{"compound": "ordered In₀.₅Ga₀.₅Se", "space_group": "R3m", "system": "2D sheet, 2 layers thick", "method": "LDA", "remark": "doubtful", "EA [eV]": 4.77}
{"compound": "La₃CuGeSe₇", "space_group": "P6₃", "system": "phosphorus substitutional on selenium (site 1 of 3), on 1 of 14 sublattice sites", "method": "PBEsol", "length of lattice vector a [angstrom]": 10.56, "unit-cell edge length c [angstrom]": 6.085, "mean dopant–nearest-neighbour distance [angstrom]": 2.226, "atomic volume change ΔΩ/Ω_0 [%]": -1.281}
{"compound": "bcc In(111)", "system": "7.7 Å thin film", "method": "PBEsol", "remark": "doubtful: it includes the strain energy of another functional's geometry", "surface formation energy [J/m^2]": 0.44, "lab value": "In (I4/mmm): mean surface energy 0.6 J/m²"}
{"compound": "SnHf₃O₈", "space_group": "P2", "method": "r²SCAN+rVV10", "remark": "doubtful: it includes the strain energy of another functional's geometry", "E_form [eV/atom]": -3.46}
{"compound": "ZrSiO₄(110)", "space_group": "I4₁/amd", "system": "7.0 Å thin film", "method": "PBEsol", "EA [eV]": 3.61}
{"compound": "MgZn₅Se₆", "space_group": "Pmm2", "system": "neutral vacancy on the zinc sublattice (site 1 of 3), vs. pure elements, 24 atoms/cell", "method": "PET-OMat-S (machine-learned potential)", "formation enthalpy [eV]": 3.37}
{"compound": "MgCd2C3N6", "space_group": "C2/m", "system": "(010) surface, 15.5 Å film", "method": "PBEsol", "EA [eV]": 2.65}
{"compound": "HfTa2C3", "space_group": "I4/mmm", "method": "PET-OMAD-S (machine-learned potential)", "G_Hill [GPa]": 163.1, "VRH Young's modulus [GPa]": 410.0, "elastic constant C11 [GPa]": 487.3, "elastic constant C12 [GPa]": 246.6, "elastic constant C13 [GPa]": 105.2, "elastic constant C33 [GPa]": 639.0}
{"compound": "TiSi₂", "system": "(001)-oriented film, t ≈ 11 Å, outermost Ti atoms replaced with Ta", "method": "r²SCAN", "near-Fermi-level density of states (DOS, window half-width ≈ 0.2 eV) [states/eV per atom]": 0.662}
{"compound": "TiSeTe", "space_group": "P6̄m2", "method": "LDA", "near-Fermi-level density of states (DOS, window half-width ≈ 0.4 eV) [states/eV per atom]": 0.691}
{"compound": "η-AuSn₄(001)", "space_group": "Ccce", "system": "9.8 Å thin film", "method": "PBEsol", "average nearest-neighbor distance ⟨d_NN⟩ [angstrom]": 2.776, "film thickness (nucleus to nucleus) [angstrom]": 8.729, "minimum distance between any two atoms [angstrom]": 2.725}
{"compound": "ordered Ge₀.₈₇₅Si₀.₁₂₅", "space_group": "P3m1", "system": "neutral silicon on the germanium site (site 5 of 7), 32-atom supercell, Ge-rich conditions", "method": "PBE", "remark": "doubtful: the reference from which the result counts may be unsound", "formation enthalpy [eV]": -0.16}
{"compound": "GeTiO₄", "space_group": "P312", "method": "r²SCAN", "remark": "doubtful", "hole effective mass m_h* harmonically averaged over directions [mₑ]": 2.542}
{"compound": "AgAlTe₂", "space_group": "P3m1", "method": "PBEsol", "remark": "without LO-TO splitting", "highest Γ-point phonon frequency [1/cm]": 346}
{"compound": "TiW₂MoSe₄Te₃S", "space_group": "Pm", "method": "SCAN", "calculated band-gap energy [eV]": 0.00}
{"compound": "ordered GaP₀.₂As₀.₈", "space_group": "Cm", "method": "r²SCAN", "calculated largest E_g near the Fermi energy [eV]": 1.188, "calculated HOMO-LUMO energy gap ΔE_HL [eV]": 1.188, "lab value": "GaP0.2As0.8 (alloy, F-43m): band gap 1.65 eV (300 K, direct, electroreflectance)"}
{"compound": "ordered CdS₀.₅Se₀.₅", "space_group": "P3m1", "system": "neutral vacancy on the cadmium sublattice (next to 1 S and 3 Se), 32-atom host supercell", "method": "r²SCAN", "remark": "doubtful", "cell spin magnetic moment [μ_B]": 0.124, "highest spin moment of any atom [μ_B]": 0.030}
{"compound": "NaBiSSe", "space_group": "R3m", "method": "PET-OMat-S (machine-learned potential)", "bulk modulus [GPa]": 38}
{"compound": "PdPt₃Hg₂Te₆", "space_group": "P3̄m1", "method": "PBEsol", "mass density [g/cc]": 10.68, "average nearest-neighbor distance ⟨d_NN⟩ [angstrom]": 2.672, "length of lattice vector a [angstrom]": 7.909, "unit-cell edge length c [angstrom]": 5.337, "mean bond length at the Pt site for 6-fold coordination [angstrom]": 2.699, "mean bond length at the Pd site for 6-fold coordination [angstrom]": 2.724}
{"compound": "BaPtSi₃", "space_group": "I4mm", "system": "neutral platinum self-interstitial, 25-atom host supercell", "method": "PBE", "near-Fermi-level density of states (DOS, window half-width ≈ 0.4 eV) [states/eV per atom]": 0.307}
{"compound": "3R-MoS₂", "method": "HSE06", "calculated band-gap energy [eV]": 1.33}
{"compound": "θ-TaN", "space_group": "P-6m2", "method": "PBEsol", "length of lattice vector a [angstrom]": 2.926, "unit-cell edge length c [angstrom]": 2.873, "mass density [g/cc]": 15.19, "average nearest-neighbor distance ⟨d_NN⟩ [angstrom]": 2.218, "minimum distance between any two atoms [angstrom]": 2.218, "lab value": "a = 2.934, c = 2.883 Å (powder XRD refinement); TaN (ε, hexagonal, P-62m): density 13800 kg/m³"}
{"compound": "diaspore (HAlO₂)", "system": "(010)-oriented surface, 4.3 Å thin film", "method": "WC", "EA [eV]": 4.57}
{"compound": "BaTaS₃", "space_group": "P6₃/mmc", "system": "niobium substitutional on tantalum, 16.7% Nb doping", "method": "r²SCAN", "remark": "doubtful", "near-Fermi-level density of states (DOS, window half-width ≈ 0.4 eV) [states/eV per atom]": 0.227}